According to r2SCAN meta-GGA, LaRhGeO [P4/nmm] has an atomic volume of 18.6 A^3/atom.
When Mg(OH)2 (P-3m1) is measured, the volume is 8.15 Å³/atom (diffraction). According to r2SCAN meta-GGA, brucite (Mg(OH)<sub>2</sub>) has an atomic volume of 8.0 A^3/atom.
At the r2SCAN meta-GGA level, NbBeSi [#194] shows an atomic volume of 12.9 A^3/atom.
At the GGA-PBEsol level, YAlSn<sub>2</sub> [#123] shows an atomic volume of 23.0 A^3/atom.
At the r2SCAN meta-GGA level, ordered Mg<sub>0.5</sub>Zn<sub>0.5</sub>Pt [#123] shows an atomic volume of 14.8 A^3/atom.
Measurements on Cu3TeS3Cl (R3m) find a volume of 20.34 Å³/atom (293 K, diffraction). At the HSE06 hybrid DFT level, Cu3TeS3Cl [R3m] shows an atomic volume of 20.5 A^3/atom.
At the r2SCAN meta-GGA level, Sc<sub>2</sub>PH<sub>2</sub> [#164] shows an atomic volume of 13.1 A^3/atom.
In experiments on KIO3 (P1), the volume is 17.76 Å³/atom (diffraction). At the r2SCAN meta-GGA level, KIO<sub>3</sub> [#146] shows an atomic volume of 17.8 A^3/atom.